Simulation summary

According to LDA, InAuTe$_2$ (P1) (+1.6% biaxial strain in the (001) plane) has a volume of 29.2 Å³ per atom.
According to vdW-DF3-opt2, RbAgH2I4 (I222) has a volume of 33.0 Å³ per atom.
According to HSE06, ordered Ta$_{0.5}$Nb$_{0.5}$Mo$_4$ (Cmmm) (+1% biaxial strain in the (001) plane) has a volume of 16.0 Å³ per atom.
According to r²SCAN, Pb4S2SeTe (I-4m2) (at 1.5 GPa) has a volume of 28.8 Å³ per atom.
At the PET-OMAD-S (machine-learned potential) level, Mg$_2$Cd$_2$SeTe$_3$ (R3m) shows a volume of 32.0 Å³ per atom.
According to HSE06, AlIrHfSr (F-43m) has a volume of 19.0 Å³ per atom.
According to PBEsol, GeTi3O8 (P2/m) has a volume of 10.1 Å³ per atom.
According to r²SCAN, AlHf$_2$Si$_2$ (Immm) (+1.6% biaxial strain in the (010) plane) has a volume of 16.8 Å³ per atom.
At the rVV10 level, ZrSn$_3$S$_7$Te (P3m1) shows a volume of 24.4 Å³ per atom.
At the PET-OMAD-S (machine-learned potential) level, 3R-copper gallium oxide shows a volume of 10.9 Å³ per atom. Experimentally, it has a volume of 11.32 Å³/atom (diffraction).
At the LDA level, CdMg$_2$Se$_3$ (Cc) shows a volume of 26.2 Å³ per atom.
At the PBEsol level, ordered MgS$_{0.25}$Se$_{0.75}$ (Pm-3m) (-1.6% uniaxial strain along [110]) shows a volume of 19.3 Å³ per atom.
According to HSE06, Mo3W5 (Cmmm) has a volume of 15.7 Å³ per atom.
According to r²SCAN+SOC, Zn$_2$Pd$_2$MgBa (P-3m1) (-0.5% biaxial strain in the (11-20) plane) has a volume of 21.4 Å³ per atom.
According to PBEsol, Sn$_2$InAgBa (Imm2) has a volume of 27.7 Å³ per atom.
According to PET-OMat-S (machine-learned potential), MnFe2Co3Si6 (C2/m) has a volume of 10.7 Å³ per atom.
At the PBEsol level, hexagonal lanthanum oxide (P-3m1) (+2.4% biaxial strain in the (10-10) plane) shows a volume of 16.3 Å³ per atom. Experimentally, unstrained La2O3 (Ia-3) has a volume of 18.62 Å³/atom (diffraction).
According to LDA, InN (indium nitride) (P-6m2) has a volume of 12.7 Å³ per atom. As measured, InN (P63mc) has a volume of 15.39 Å³/atom (diffraction).
At the r²SCAN level, TlNaTeSe$_4$ (Cm) shows a volume of 28.9 Å³ per atom.
At the LDA level, m-hafnium oxide (at 4 GPa) shows a volume of 10.9 Å³ per atom. When HfO2 (P21/c) at ambient pressure is measured, the volume is 11.53 Å³/atom (diffraction).
At the PET-MAD-S 1.6 (machine-learned potential) level, Cd2SSe (P3m1) shows a volume of 27.0 Å³ per atom.
According to HSE06, In2SbAs (P4/mmm) has a volume of 25.6 Å³ per atom.
According to LDA, D0c AlPt$_3$ has a volume of 14.3 Å³ per atom.
At the HSE06 level, MnSi2 (I4/mcm) shows a volume of 12.1 Å³ per atom.
According to PET-OMat-S (machine-learned potential), Bi$_3$Mg$_4$K$_2$Cs$_2$Sb (I4mm) has a volume of 37.5 Å³ per atom.
At the r²SCAN level, Rh$_2$PtNi$_5$ (I4/mmm) shows a volume of 12.2 Å³ per atom.
At the r²SCAN level, CdPt$_4$Ba (F-43m) (+2% biaxial strain in the (001) plane) shows a volume of 19.9 Å³ per atom.
At the r²SCAN level, W6B3C (Amm2) shows a volume of 11.4 Å³ per atom.
According to PBEsol+D3, NaO (sodium peroxide) (C2/m) has a volume of 13.4 Å³ per atom. In experiments on NaO (P-62m), the volume is 12.48 Å³/atom (diffraction).
According to vdW-DF3-opt2, PdAu (P3m1) has a volume of 16.2 Å³ per atom.
According to HSE06, In2Al4P3As3 (P3m1) (-2% biaxial strain in the (0001) plane) has a volume of 22.7 Å³ per atom.
According to PET-MAD-S 1.6 (machine-learned potential), cobalt triantimonide skutterudite (at 1.5 GPa) has a volume of 22.9 Å³ per atom. Experimentally, CoSb3 (Im-3) at ambient pressure has a volume of 23.69 Å³/atom (diffraction).